Computed values

Q: What does DFT-HSE06 give for AuAlS2 in C2/c?
A: The calculated bandgap energy is 1.52 eV.

Q: What does DFT-HSE06 give for SnPbSeTe in C2?
A: The calculated bandgap energy is 0.22 eV.

In the lab, In0.5Ga0.5N (alloy, wurtzite, P63mc) shows a band gap of 1.75 eV (film, 295 K, optical absorption).
Q: What does r2SCANh give for InGaN2 in R-3m (+1.6% biaxial strain in the (10-10) plane, other dimensions held)?
A: The calculated bandgap energy is 1.49 eV.

Q: What does DFT-r2SCAN give for W3Rh in Immm (on the lattice of W3Ag)?
A: The calculated bandgap energy is 0.00 eV.

Task: estimate the HISS result for Ta4CO in C2/m.
Answer: calculated bandgap energy 0.00 eV

Q: What does DD-r2SCANH+SOC give for Rb2InBiIBr5 in P1 (on the lattice of K2InBiIBr5)?
A: The calculated bandgap energy is 0.75 eV.

Q: What does DFT-HSE06 give for ScAlN2 in P4/mmm (+1.6% biaxial strain in the (001) plane)?
A: The calculated bandgap energy is 1.86 eV.

Q: What does DFT-HSE06 give for CsKBr2 in R-3m?
A: The calculated bandgap energy is 5.40 eV.

Q: What does rVV10 give for Mg2Ta2IBr7 in Cm (on the lattice of Mg2V2IBr7)?
A: The calculated bandgap energy is 0.00 eV.

Q: What does DFT-HSE06 give for YPdZnGa2 in I-4m2?
A: The calculated bandgap energy is 0.00 eV.

Q: What does r2SCANh give for Fr2MoOI5 in I4mm (-3% uniaxial strain along [110]) (remark: not the ground state)?
A: The calculated bandgap energy is 1.62 eV.

Task: estimate the DFT-HSE06 result for ZrCu2Ga in P63/mmc.
Answer: calculated bandgap energy 0.00 eV

Q: What does HISS give for CsBa2O6I in R3?
A: The calculated bandgap energy is 5.00 eV.

Q: What does DFT-PBEsol give for Rh2PtSn in P4/mmm?
A: The calculated bandgap energy is 0.00 eV.

Q: What does DFT-HSE06 give for Li5VO5 in C2/m (on the lattice of Li5NbO5)?
A: The calculated bandgap energy is 2.85 eV.

Task: estimate the DFT-HSE06 result for Ga3NAs2 in I-4m2.
Answer: calculated bandgap energy 0.25 eV

Q: What does DD-RSH-CAM give for Cd2HfO4 in C2/m (+2.25% biaxial strain in the (001) plane, other dimensions held)?
A: The calculated bandgap energy is 4.11 eV.

Q: What does PBE0 give for BF2 in P21/c (at 2 GPa)?
A: The calculated bandgap energy is 7.57 eV.

Q: What does DFT-HSE06 give for Na2Al2Po3Te in Fmm2?
A: The calculated bandgap energy is 1.61 eV.

Task: estimate the GW (G0W0 from PBE) result for HgBe3S2Se2 in Pmm2 (-0.8% biaxial strain in the (001) plane).
Answer: calculated bandgap energy 2.37 eV

Task: estimate the BEEF-vdW result for GaAl3N3Bi in P3m1.
Answer: calculated bandgap energy 0.00 eV

Q: What does HSE12s+SOC give for Ge5SSe2Te2 in R3m?
A: The calculated bandgap energy is 0.49 eV.

Task: estimate the DFT-HSE06 result for delafossite CuAlO2 in R-3m (+0.5% biaxial strain in the (10-10) plane).
Answer: calculated bandgap energy 3.43 eV

Task: estimate the optB88-vdW result for Ga3In2P4Sb in Imm2.
Answer: calculated bandgap energy 0.00 eV

Measurements on unstrained MoP (P-6m2) find a band gap of 0 eV (a metal, no gap).
Q: What does DFT-PBEsol give for MoP in P-6m2 (+3% biaxial strain in the (11-20) plane, other dimensions held)?
A: The calculated bandgap energy is 0.00 eV.

Experimentally, CaMoO4 (I41/a) has a band gap of 4.76 eV (single crystal, optical absorption edge).
Q: What does DD-r2SCANH give for scheelite-type CaMoO4 in I41/a?
A: The calculated bandgap energy is 6.09 eV.

Q: What does HISS give for Sr3Cu2O5 in Immm?
A: The calculated bandgap energy is 0.00 eV.

As measured, unstrained MgGeO3 (Pbca) has an optical gap of 5.68 eV (polycrystal, 295 K, diffuse reflectance).
Q: What does DFT-HSE06 give for post-perovskite MgGeO3 in Cmcm (+0.75% uniaxial strain along [010])?
A: The calculated bandgap energy is 4.69 eV.

Task: estimate the DFT-PBEsol result for V2Mn3Al in Cmmm (+1.6% uniaxial strain along [100]) (remark: doubtful).
Answer: calculated bandgap energy 0.00 eV

As measured, unstrained TeO3 (VF3-type rhombohedral (phase I, beta-TeO3), R-3c) has a band gap of 3.25 eV (powder).
Task: estimate the evGW0@PBEsol result for β-TeO3 (-3% biaxial strain in the (11-20) plane).
Answer: calculated bandgap energy 3.82 eV

Q: What does HSEsol give for Ga2AlN2P in P3m1 (-2% biaxial strain in the (11-20) plane)?
A: The calculated bandgap energy is 0.00 eV.

Q: What does evGW0@r2SCAN give for BeCd3S2Se2 in R3m?
A: The calculated bandgap energy is 2.01 eV.